DFT-r2SCAN run on Ta2Ge [Pnma] finished: volume = 16.9 Å³/atom
DFT-r2SCAN run on O7 Sc2 Ti2 [Fd-3m] finished: volume = 10.7 Å³/atom
DFT-r2SCAN run on Ca12 Mn1 O32 V7 [P1] (remark: the magnetic order is undecided) finished: largest atomic moment = 1.44 μB, magnetisation = 0.04 T, lead of parallel spins over the best other order = 0.0 meV per magnetic atom
DFT-r2SCAN run on Cr3C2 [Cmcm] finished: volume = 9.2 Å³/atom; vs measured: Cr3C2 (Pnma): volume 9.02 Å³/atom (diffraction)